Simulation summary

Crystal; Space group; System; expt.; Theory; Remark; Result
FeTa2S6; Cm; at a temperature of 600 K; -; r2SCAN+rVV10; -; "lattice thermal conductivity (a) 15 W/(m K); lattice thermal conductivity (b) 15 W/(m K); lattice thermal conductivity (c) 2.7 W/(m K)"
Nb2RuPtSn2; I-42d; -; -; DFT-r2SCAN; -; "rms displacement along one axis at 298 K (Nb) 0.061 Å; rms displacement along one axis at 298 K (Ru) 0.060 Å; rms displacement along one axis at 298 K (Pt) 0.062 Å; rms displacement along one axis at 298 K (Sn) 0.066 Å"
La3WO6(BO3); P63; -; volume 13.25 Å³/atom (diffraction); DFT-r2SCAN; -; volume 14 Å³/atom
Ir3Ge7; Im-3m; at a temperature of 600 K; -; DFT-r2SCAN; "metallic, and in good metals electrons carry most of the heat; the lattice part leaves out scattering by electrons, so may be too high"; "lattice thermal conductivity 3.6 W/(m K); isotopically pure lattice thermal conductivity 3.6 W/(m K); lattice thermal conductivity in 100 nm grains 2.6 W/(m K); lattice thermal diffusivity 1.5 mm²/s; isochoric heat capacity 2.47 MJ/(m³ K); heat capacity weighted anharmonic linewidth percent of frequency 2.2"
LiBiF6; R-3; p-type transport; -; r2SCAN+SOC; The holes are so heavy that they may hop rather than move in bands, which the calculation assumes; "highest power factor over relaxation time (300 K) 16 ×10¹⁰ W/(m K² s); highest power factor over relaxation time (600 K) 14 ×10¹⁰ W/(m K² s); highest power factor over relaxation time (900 K) 12 ×10¹⁰ W/(m K² s)"
Ba3Zr2S7; I4/mmm; holes; -; r2SCAN+SOC; The undoped crystal's own electrons and holes change the coefficient by 10 μV/K or more up to 10¹⁸ per cm³ at 600 K and up to 10¹⁹ at 900 K, and the second set's often at heavier doping and lower temperature too. Those values, of which some even have their sign reversed, hang on the gap, and on giving electrons and holes the same relaxation time. r2SCAN usually makes a gap too narrow. HSE06 gives these bands a gap of 1.24 eV; "Seebeck coefficient at 600 K (doping 1e+18 per cm³) 676 μV/K; Seebeck coefficient at 600 K (doping 1e+19 per cm³) 505 μV/K; Seebeck coefficient at 600 K (doping 1e+20 per cm³) 313 μV/K; Seebeck coefficient at 600 K (doping 1e+21 per cm³) 156 μV/K"
ScInO3; P63/mmc; -; -; DFT-r2SCAN; without LO-TO splitting; highest zone-center phonon frequency 651 cm-1
KDy2Cl7; P21/c; at a temperature of 300 K; -; r2SCAN+rVV10; -; "lattice thermal conductivity (a) 0.72 W/(m K); lattice thermal conductivity (b) 0.61 W/(m K); lattice thermal conductivity (c) 0.30 W/(m K)"